DFT results

[MACE-MPA-0+D3(BJ) (machine-learned potential)] Sn₂GeSiO₈ (I4̄, no. 82), +0.8% equibiaxial strain in (110): average volume per atom = 10.3 Å³ per atom
[DFT (PBE)] AuCuIn (P3m1): average volume per atom = 18.1 Å³ per atom
[DFT (PBE)] NaYZr₂O₆ (Amm2, no. 38): average volume per atom = 14.3 Å³ per atom
[PET-OMat-S (machine-learned potential)] CaNi₅ (P6/mmm, no. 191): average volume per atom = 13.6 Å³ per atom
[r2SCAN+rVV10] rock-salt LaN (Fm-3m), +2.4% uniaxial strain along [001]: average volume per atom = 18.7 Å³ per atom [measured: unstrained LaN (Fm-3m): volume 18.30 Å³/atom (diffraction)]
[DFT (PBE)] Ga₂Al₂BP₅ (R3m, no. 160), uniaxial strain ε = -3% along [112̄0]: average volume per atom = 18.7 Å³ per atom
[DFT (PBEsol)] Na₂LiS₃ (Amm2, no. 38), -2% equibiaxial strain in (001): average volume per atom = 19.5 Å³ per atom
[rev-vdW-DF2] VPtS₂Se₂ (P3m1, no. 156): average volume per atom = 19.4 Å³ per atom
[PET-MAD-S 1.6 (machine-learned potential)] Cd₄SSe₂Te (Pm, no. 6), +1% equibiaxial strain in (001): average volume per atom = 29.7 Å³ per atom
[PET-OMat-S (machine-learned potential)] delta-MoN (P63mc): average volume per atom = 10.1 Å³ per atom [measured: volume 10.01 Å³/atom (diffraction)]
[DFT (PBE)] BPO₄ (I4̄, no. 82), P = 15 GPa: average volume per atom = 9.0 Å³ per atom [measured: BPO4 (P3121) at ambient pressure: volume 9.48 Å³/atom (diffraction)]
[DFT (PBE)] In₂GaAlO₆ (P6̄m2, no. 187): average volume per atom = 11.6 Å³ per atom
[PET-MAD-S 1.6 (machine-learned potential)] TiHfCN (R3m, no. 160): average volume per atom = 11.0 Å³ per atom
[DFT (PBE)] LiMoN₂ (R3m, no. 160), -1% equibiaxial strain in (101̄0): average volume per atom = 9.6 Å³ per atom
[PBE+D3(BJ)] Hg₆S₅Se (P4̄m2, no. 115): average volume per atom = 26.7 Å³ per atom
[PW91] Pd₂PtCo₃O₆ (C2/m, no. 12): average volume per atom = 10.5 Å³ per atom
[EAM (force field)] Ni₃Cu (Cmmm, no. 65): average volume per atom = 11.3 Å³ per atom
[MACE-MPA-0 (machine-learned potential)] InNbC₂ (P3m1, no. 156), 38% unlike-species pairs, P3m1 ordering: average volume per atom = 15.4 Å³ per atom
[PET-OMAD-S (machine-learned potential)] InGaAsSb (Pmm2, no. 25), uniaxial strain ε = -1.2% along [100]: average volume per atom = 28.2 Å³ per atom
[MACE-MPA-0+D3(BJ) (machine-learned potential)] GeSi2O6 (C222), +0.75% biaxial strain in the (001) plane: average volume per atom = 14.7 Å³ per atom
[DFT (PBE)] AuMg (P6₃/mmc, no. 194): average volume per atom = 21.3 Å³ per atom [measured: AuMg (Pm-3m): volume 17.48 Å³/atom (diffraction)]
[MACE-MPA-0 (machine-learned potential)] CsK2 (P63/mmc), -1% biaxial strain in the (0001) plane: average volume per atom = 85.9 Å³ per atom
[r2SCAN meta-GGA] GaAl₃N₄ (P4̄m2, no. 115), P = 5 GPa: average volume per atom = 10.4 Å³ per atom
[DFT (PBE)] Au2Ta2P3Cl3 (Amm2): average volume per atom = 19.6 Å³ per atom